{"formula": "cubic aluminum antimonide", "case": "on the lattice of GaSb", "xc": "r²SCAN", "Voigt–Reuss–Hill shear modulus [GPa]": 32.61, "Young's modulus E in the Hill approximation [GPa]": 83.14, "elastic constant C11 [GPa]": 91.49, "elastic constant C12 [GPa]": 46.54, "elastic constant C44 [GPa]": 41.85, "observed": "unstrained AlSb (F-43m): shear modulus = 33 GPa (polycrystal, 298 K), C44 = 41.6 GPa (300 K); unstrained AlSb (ZnS type, F-43m): C11 = 89.4 GPa (single crystal, adiabatic); unstrained AlSb (zinc blende, F-43m): C12 = 43.41 GPa (300 K); unstrained AlSb (zincblende, F-43m): Young's modulus = 79.4 GPa (isotropic polycrystal average)"}
{"formula": "ZrW3Si8", "sg": "Amm2", "case": "on the lattice of ZrTi3Si8", "xc": "PBE", "calculated bandgap [eV]": 0.0}
{"formula": "Cd4SSeTe2", "sg": "#6", "case": "+3% biaxial strain in the (001) plane, other dimensions held", "xc": "PBEsol", "lowest optical-branch frequency at the BZ center (negative for an imaginary mode) [cm⁻¹]": 31.21}
{"formula": "Hf3S2Se3Te", "sg": "#156", "case": "+2.4% biaxial strain in the (0001) plane, other dimensions held", "xc": "r²SCAN+D3(BJ)", "E_strained − E_unstrained [meV atom⁻¹]": 12.34, "avg. in-plane stress (+ = tension) [GPa]": 3.220}
{"formula": "InBAs2", "sg": "#156", "xc": "PBEsol", "E_form [eV atom⁻¹]": 0.3}
{"formula": "ordered W0.75Mo0.25Te2", "sg": "#25", "case": "+1.5% biaxial strain in the (010) plane", "xc": "rev-vdW-DF2", "lattice constant a [Å]": 3.589, "lattice parameter b [Å]": 13.99, "length of lattice vector c [Å]": 6.217, "density ρ [g/cc]": 8.875, "mean NN distance [Å]": 2.744, "shortest bond length from Mo to its first coordination sphere [Å]": 2.742}
{"formula": "Ba2PbSn3O9", "sg": "P4/mmm", "xc": "MACE-MPA-0 (machine-learned potential)", "elastic constant C44 [GPa]": 79.26, "VRH Poisson's ratio": 0.252, "longitudinal wave velocity of the polycrystalline aggregate [km s⁻¹]": 5.686, "S-wave velocity of the polycrystalline material [km s⁻¹]": 3.274, "Debye temperature from elastic wave velocities [K]": 444.5}
{"formula": "Bi3SbTe6", "case": "sheet", "xc": "r²SCAN", "E_vac − E_CBM [eV]": 4.3}
{"formula": "RbK5Cl6", "sg": "#12", "xc": "MACE-MPA-0+D3(BJ) (machine-learned potential)", "mean atomic volume [Å^3/atom]": 32}
{"formula": "Sr3CuFe2O6", "sg": "P4/mmm", "xc": "PBEsol", "N(E) within ~0.4 eV of EF [states/eV per atom]": 0.428, "spin polarization around the Fermi energy [%]": -65.04, "maximum local spin moment [μB]": 2.818}
{"formula": "rock-salt strontium oxide", "case": "-2% uniaxial strain along [001]", "xc": "rigid-ion Morse (force field)", "mean atomic volume [Å^3/atom]": 17, "observed": "unstrained SrO (Fm-3m): volume = 17.01 Å³/atom (diffraction)"}
{"formula": "TiCoCuAl", "sg": "#99", "xc": "MACE-MPA-0 (machine-learned potential)", "remark": "doubtful: it relaxed to a cell whose proportions differ from the given one's by over 8%", "elastic constant C44 [GPa]": 80.09, "VRH Poisson's ratio": 0.338, "longitudinal wave velocity of the polycrystalline aggregate [km s⁻¹]": 5.848, "S-wave velocity of the polycrystalline material [km s⁻¹]": 2.890, "Debye temperature from elastic wave velocities [K]": 409.8}
{"formula": "PdFeZn2", "sg": "#123", "xc": "PBE", "remark": "without LO-TO splitting", "ω_max(Γ) [cm⁻¹]": 230}
{"formula": "hcp iron", "sg": "#194", "case": "+2.25% biaxial strain in the (10-10) plane", "xc": "LDA", "remark": "doubtful", "N(E) within ~0.2 eV of EF [states/eV per atom]": 1.336, "mean Fermi speed [10⁵ m/s]": 3.488}
{"formula": "ordered Ta0.2Nb0.8N", "sg": "#38", "case": "+0.8% biaxial strain in the (001) plane", "xc": "PBEsol", "mean atomic volume [Å^3/atom]": 11}
{"formula": "CoAgCu", "sg": "#156", "xc": "PET-OMat-S (machine-learned potential)", "remark": "not the ground state", "E_form [eV atom⁻¹]": 0.3}
{"formula": "BiTaO2Se2", "case": "ultrathin sheet", "xc": "LDA", "N(E) within ~0.2 eV of EF [states/eV per atom]": 0.242}
{"formula": "Mg3SeTe2", "sg": "#12", "xc": "PET-MAD-S 1.6 (machine-learned potential)", "lowest optical-branch frequency at the BZ center (negative for an imaginary mode) [cm⁻¹]": 53.16}
{"formula": "InAl3O6", "sg": "R3", "case": "+3% biaxial strain in the (11-20) plane", "xc": "PBE+D3(BJ)", "calculated bandgap [eV]": 3.4}
{"formula": "VTaCSi", "sg": "R3m", "xc": "MACE-MPA-0 (machine-learned potential)", "Voigt–Reuss–Hill shear modulus [GPa]": 47.16, "Young's modulus E in the Hill approximation [GPa]": 129.9, "elastic constant C11 [GPa]": 276.0, "elastic constant C12 [GPa]": 123.7, "elastic constant C13 [GPa]": 135.1, "elastic constant C33 [GPa]": 246.0}
{"formula": "MoRu", "sg": "#187", "case": "+2.4% biaxial strain in the (0001) plane", "xc": "PBEsol", "N(E) within ~0.2 eV of EF [states/eV per atom]": 1.080, "mean Fermi speed [10⁵ m/s]": 4.436, "E_strained − E_unstrained [meV atom⁻¹]": 28.90, "avg. in-plane stress (+ = tension) [GPa]": 12.41}
{"formula": "CuAu-type In0.5Ga0.5As", "xc": "vdW-DF2", "mean atomic volume [Å^3/atom]": 29}
{"formula": "ordered Zr0.5Ti0.5Si2", "sg": "#12", "case": "+1% biaxial strain in the (010) plane", "xc": "TPSS", "N(E) within ~0.4 eV of EF [states/eV per atom]": 0.308}
{"formula": "SrLaCuO4", "sg": "#107", "case": "-1.5% biaxial strain in the (001) plane", "xc": "PBEsol", "mean atomic volume [Å^3/atom]": 13}